Simulation summary

Compound	Symmetry	Case	Functional	Result	lab value
orthorhombic Sn2Cs2Br3I3	Pmmm	+1.5% isotropic strain within the (001) plane	LDA	mean atomic volume 42.2 Å^3/atom	-
alpha-lithium aluminate	-	+0.5% isotropic strain within the (0001) plane	PBEsol	mean atomic volume 8.1 Å^3/atom	unstrained LiAlO2 (P41212): volume 10.52 Å³/atom (diffraction)
CaMnF4	I4/mcm	+1.2% biaxial strain in the (001) plane	r2SCAN	magnetic moment 0.83 Bohr magnetons per atom	-
rhombohedral TaLaBa2O6	R-3	+2% isotropic strain within the (0001) plane	PBE	lattice strain perpendicular to the (0001) planes -1.724 %	-